DFT results

Crystal & Space group & observed & Theory & Formation energy per atom [eV/atom] \\
\hline
In$_2$SiS$_4$ & C2/m, monoclinic & - & DFT-r2SCAN & -0.5 \\
ordered Sr$_{0.25}$Ca$_{0.75}$NiS$_2$O$_8$ & C2, monoclinic & - & HSEsol & -2.0 \\
ordered AgGaTe$_{0.5}$Se$_{1.5}$ & C2, monoclinic & - & DFT-r2SCAN & -0.5 \\
beta-NiGa & - & formation enthalpy = -89.7 kJ/mol (give or take 0.02, by high-temperature direct synthesis calorimetry) & DFT (LDA) & -0.4 \\
In$_3$VO$_7$ & P2$_1$/c, monoclinic & - & r2SCAN+U & -2.0 \\
Zn$_2$Ta$_2$VO$_8$ & C2/c, monoclinic & - & r2SCAN+rVV10 & -2.6 \\
Pd$_4$H & Pm-3m, cubic & - & DFT-r2SCAN & 0.0 \\
CaMg2Pt3 & P6/mmm & - & DFT-r2SCAN & -0.8 \\
ZrSnO4 & P2/c & - & DFT-r2SCAN & -2.8 \\
TiBiH & P4/nmm & - & r2SCAN+D4 & -0.4 \\
LiAg$_7$Cd$_4$Ge$_4$S$_{16}$ & P1, triclinic & - & r2SCANh & -0.5 \\
Y4Te2Se & R-3m & - & DFT-r2SCAN & -1.4 \\
Sc$_{12}$Ni$_6$Sn & Im-3, cubic & - & DFT-r2SCAN & -0.4 \\
Mo$_7$Cr & R-3m, rhombohedral & - & DFT-r2SCAN & 0.1 \\
full-Heusler Ni$_2$MnGe & - & - & DFT-r2SCAN & -0.3 \\
zirconium pentatelluride & Cmcm, orthorhombic & - & r2SCAN+D4 & -0.6 \\
ThRu3Si2 & P6/mmm & - & DFT-r2SCAN & -0.8 \\
Ti$_4$ZnGa$_{11}$ & P4mm, tetragonal & - & DFT-r2SCAN & -0.4 \\
TbPtIn5 & P4/mmm & - & r2SCAN+rVV10 & -0.6 \\
ScIr7 & Fm-3m & - & DFT-r2SCAN & -0.4 \\
ordered Ga$_{0.25}$Al$_{0.75}$As & I-42m, tetragonal & - & r2SCAN+rVV10 & -0.6 \\
Y3ZrN4 & R-3m & - & r2SCAN+rVV10 & -2.0 \\
Ho2Co2SnC & Immm & - & DFT-r2SCAN & -0.4 \\
zinc orthoborate & P-1, triclinic & - & DFT-r2SCAN & -2.1 \\